Computed values

| crystal | space group | system | theory | remark | result | measured |
|---|---|---|---|---|---|---|
| NbCo₂ | R3̄m | Ni substitutional on Co (Ni(Co)) (site 2 of 2), 6.25% Ni-doped, under +0.5% (111) epitaxial strain | DFT-PBEsol | - | unit-cell parameter a 4.716 angstrom; unit-cell parameter c 11.47 angstrom; ⟨dNN⟩ (dopant site, 6-fold coordination) 2.364 angstrom; relative change in volume per atom 0.118 % | - |
| MoCoSi | F-43m | (110) surface, 7.8 Å film | RPBE | - | magnetic moment per atom 0.00 μB per atom | - |
| SnGe | Pmma | neutral Sn vacancy, 32-atom cell | DFT-PBE | - | density of states within about 0.4 eV of the Fermi energy 0.270 states/eV per atom | - |
| Si₂GeC | P4̄m2 | - | DFT-PBE | doubtful: the cell and its end members may not have kept one structure | mixing energy relative to SiGe and SiC in the F4̄3m structure 427.3 meV atom⁻¹ | - |
| Hf2TiS6 | C2/m | sheet, 2 layers | WC | - | CBM depth below vacuum 5.64 eV | - |
| HfZrC | Pmn21 | - | r²SCAN+SOC | - | density of states within about 0.4 eV of the Fermi energy 0.572 states/eV per atom | - |
| TaW | Cmmm | (010) slab, slab thickness = 9.2 Å | EAM (force field) | - | γ_surf 2.26 J/m² | - |
| ScNbCo₂Sb₂ | R3m | - | MACE-MPA-0 (machine-learned potential) | - | volume per atom 18.1 Å³/atom | - |
| MoPt2-type VPt₂ | Immm | (001) slab, slab thickness = 16.8 Å | DFT-PBE | - | average nearest-neighbour interatomic distance 2.702 angstrom; slab thickness between the outermost nuclei 15.28 angstrom; smallest interatomic separation 2.697 angstrom | - |
| LaCeO₃ | P3m1 | - | DFT-PBEsol | - | calculated largest energy gap near the Fermi level 3.236 eV; calculated energy separation between the highest filled and lowest empty states 0.037 eV | - |
| Y2Cl3 | C2/m | (010) surface, 7.7 Å film | DFT-PBE | - | CBM depth below vacuum 2.74 eV | - |
| LiFeP | P4/nmm | Cu substitutional on Fe (Cu(Fe)), site fraction 1/8 | r²SCAN+rVV10 | - | density of states within about 0.4 eV of the Fermi energy 0.351 states/eV per atom | - |
| A15 Nb₃Al | - | - | DFT (r2SCAN) | - | D_calc 7.286 g cm⁻³; average nearest-neighbour interatomic distance 2.669 angstrom; unit-cell parameter a 5.184 angstrom; Al–neighbour distance averaged over the 12 closest atoms 2.898 angstrom | density 7.29 g/cm³, a = 5.187 Å (experimental column of Table I) |
| Hf3Nb2C5 | R-3m | Sc substituting for Hf (site 1 of 2), 11.1% Sc | r²SCAN+D3(BJ)-ATM | - | density of states within about 0.4 eV of the Fermi energy 0.262 states/eV per atom | - |
| BaIr₂P₂ | I4/mmm | S substitutional on P (S(P)), site fraction 1/10 | DFT (r2SCAN) | doubtful: it includes the strain energy of another functional's geometry | substitution energy 0.99 eV | - |
| rock-salt NaF | Fm3̄m | (001) slab, slab thickness = 4.7 Å | HSE06@PBE | - | IP 8.60 eV | - |